DFT results

Calculations on orthorhombic hafnium germanate (HfGeO$_4$) (Cmmm) with GW (G₀W₀@PBE) yield a calculated minimum direct energy gap of 3.523 eV.
With optB88-vdW, we obtain for TiWB3 (Cmcm) (remark: doubtful: it includes the strain energy of another functional's geometry) a formation energy per atom of -0.51 eV per atom.
Calculations on rhombohedral sodium bismuth iron oxide (Na$_4$BiFe$_3$O$_8$) (R$\bar{3}$m) with PBE+U yield a cell volume per atom of 12.2 Å3/atom.
Calculations on orthorhombic Al$_2$GaB$_3$N$_6$ (Amm2) with HSE06@PBE yield a calculated minimum direct energy gap of 3.638 eV.
With PET-OMAD-S (machine-learned potential), we obtain for CsCl (Pm-3m) (-4.5% biaxial strain in the (110) plane) a softest optical mode frequency at q = 0 (negative if unstable) of 80.41 cm-1.
Calculations on rock-salt lead sulfide with RPBE yield a ν (Hill average) of 0.253, a longitudinal sound velocity v$_l$ (polycrystalline) of 3.512 km s⁻¹, a shear sound speed (polycrystalline) of 2.021 km s⁻¹ and a Debye temperature Θ$_D$ from the average sound velocity of 220.4 K. As measured, PbS (Fm-3m) has a Poisson's ratio of 0.27 (295 K, Voigt-Reuss-Hill average of measured elastic constants), a longitudinal speed of sound of 3.65 km/s (from the elastic moduli and density), a transverse speed of sound of 2.05 km/s (from the shear modulus and density) and a Debye temperature of 225 K (cubic NaCl, calorimetric, 3-D Debye fit to heat capacity, 50 K to room temperature).
Calculations on hexagonal InAl$_3$ intermetallic (P$\bar{6}$m2) with PBEsol yield a ρ$_{calc}$ of 4.331 g cm⁻³, an average nearest-neighbour interatomic distance of 2.864 Å, an a of 2.975 Å, a lattice parameter c of 9.793 Å and a mean distance between the indium site and the 12 closest atoms of 3.067 Å.
Calculations on cubic lead fluoride (PbF$_2$) (Fm$\bar{3}$m) (-1.2% biaxial strain in the (001) plane) with PBE yield a strain energy per atom of 2.159 meV atom⁻¹ and a mean biaxial stress (tension positive) of -1.260 GPa.
Calculations on WMo3 (R-3m) (+2.4% uniaxial strain along [1-100]) with PBE yield a cell volume per atom of 16.1 Å3/atom.
Calculations on a 2D form of Sn$_2$Ge$_2$Se$_5$S$_3$ (+1.2% biaxial strain in its plane) with PET-MAD-S 1.6 (machine-learned potential) yield a strain energy per atom of 3.276 meV atom⁻¹ and a mean normal membrane stress (tension positive) of 1.108 N/m.
With SevenNet-0 (machine-learned potential), we obtain for V (Im-3m) a cell volume per atom of 13.5 Å3/atom. In experiments on it, the volume is 13.73 Å³/atom (diffraction).
With LDA, we obtain for orthorhombic ScZrVMn intermetallic (Pmmm) (+6.75% shear strain between [100] and [010]) (remark: not the ground state) a total magnetic moment per atom of 0.79 Bohr magnetons per atom.
With HSEsol, we obtain for Pb2ScTaO6 (Amm2) a calculated band-gap energy of 3.78 eV.
With PBEsol, we obtain for tetragonal barium zirconium sulfide (Ba$_3$Zr$_2$S$_7$) (I4/mmm) a directionally averaged hole effective mass (harmonic mean) of 0.764 m_0.
With HSE06, we obtain for TiGeO4 (Pmmm) (+2% uniaxial strain along [100], other dimensions held) a calculated minimum direct energy gap of 2.792 eV.
Calculations on hexagonal InBN$_2$ (P$\bar{6}$m2) with optB88-vdW yield a softest optical mode frequency at q = 0 (negative if unstable) of -500.9 cm-1.
Calculations on tetragonal lead aluminum zirconium oxide (PbAl$_2$ZrO$_6$) (P4/mmm) (at 16 GPa) with PBEsol yield a cell volume per atom of 9.5 Å3/atom.
With HSE06, we obtain for tetragonal chromium molybdenum nitride (CrMoN$_2$) (P4/mmm) (remark: doubtful) a calculated band-gap energy of 0.00 eV.
With PBE, we obtain for trigonal zinc cadmium telluride (ZnCdTe$_2$) (P3m1) (-1.5% uniaxial strain along [11-20]) an electron effective mass m* of 0.06 m_0.
Calculations on Bi2RuFeO6 (C2/m) (at 4.5 GPa) with r²SCAN yield a cell volume per atom of 12.3 Å3/atom.
With WC, we obtain for rhombohedral aluminum gallium oxide (AlGaO$_3$) (R3c) an electron effective mass m* of 0.34 m_0.
Calculations on trigonal Al$_2$NP (P3m1) with PBEsol yield an a of 3.456 Å, a lattice parameter c of 5.777 Å, a ρ$_{calc}$ of 2.749 g cm⁻³, an average nearest-neighbour interatomic distance of 2.025 Å, a minimum first-shell coordination distance d$_{min}$ of N of 1.898 Å and a d$_{max}$ from N to its first coordination shell of 2.051 Å.
With LDA, we obtain for rhombohedral strontium cadmium iridium oxide (Sr$_3$CdIrO$_6$) (R$\bar{3}$c) (+0.8% biaxial strain in the (0001) plane) (remark: doubtful) a mean density of states in a window of roughly ±0.4 eV centred on E$_F$ of 0.365 states/eV per atom and a near-E$_F$ spin polarization of -28.87 %.
With PBEsol, we obtain for Ga2AlAs2Sb (Imm2) (-2.25% uniaxial strain along [100], other dimensions held) a strain energy per atom of 5.110 meV atom⁻¹ and a uniaxial stress (+ tensile, − compressive) of -2.885 GPa.